Calculations on InAl2N3 [P3m1] with GW (G₀W₀@PBE) yield a computed lowest direct bandgap of 2.243 eV.
In experiments on GaAlO3 (alloy, R-3c), the band gap is 6.45 eV (film, XPS energy-loss onset). With HSE06@PBE, we obtain for GaAlO3 [R3m] (+0.5% isotropic strain within the (0001) plane) a computed lowest direct bandgap of 3.650 eV.
Calculations on CaZn2P2 [P-3m1] (external pressure of 5 GPa) with rSCAN yield a computed lowest direct bandgap of 1.615 eV.
With GW (G₀W₀@PBEsol), we obtain for O3-NaScO2 [R-3m] (at 8 GPa) a computed lowest direct bandgap of 7.275 eV.
Measurements on Ga2AlN3 (alloy, P63mc) find a band gap of 4.09 eV (film, photoluminescence peak). With rVV10, we obtain for Ga2AlN3 [I-4m2] (+1% isotropic strain within the (001) plane) a computed lowest direct bandgap of 2.350 eV.
As measured, SiC (cubic, F-43m) at ambient pressure has a smallest direct gap of 6.0 eV (300 K). Calculations on 3C-silicon carbide (external pressure of 20 GPa) with SCAN yield a computed lowest direct bandgap of 5.157 eV.
With PBE0@PBE, we obtain for BaAlGeH [P3m1] (-0.8% uniaxial strain along [0001]) a computed lowest direct bandgap of 2.114 eV.
With HSE06 hybrid DFT, we obtain for CaZnSbF [P4/nmm] a computed lowest direct bandgap of 1.070 eV.
Calculations on antifluorite lithium selenide (under uniaxial strain of -0.8% in the [001] direction) with HSE06@PBE yield a computed lowest direct bandgap of 4.418 eV.
In experiments on AlAs (F-43m), the smallest direct gap is 3.02 eV (zincblende, 300 K). Calculations on aluminum arsenide (AlAs) with GW (G₀W₀@PBE) yield a computed lowest direct bandgap of 2.988 eV.
In the lab, unstrained BeSe (zincblende, F-43m) shows a smallest direct gap of 5.5 eV (direct gap at zone centre). Calculations on zinc-blende BeSe [F-43m] (-1.2% uniaxial strain along [110]) with B3LYP yield a computed lowest direct bandgap of 6.043 eV.
Experiment gives GaN (P63mc) a band gap of 3.4 eV (hexagonal). With HSE06@PBE, we obtain for gallium(III) nitride (GaN) a computed lowest direct bandgap of 3.198 eV.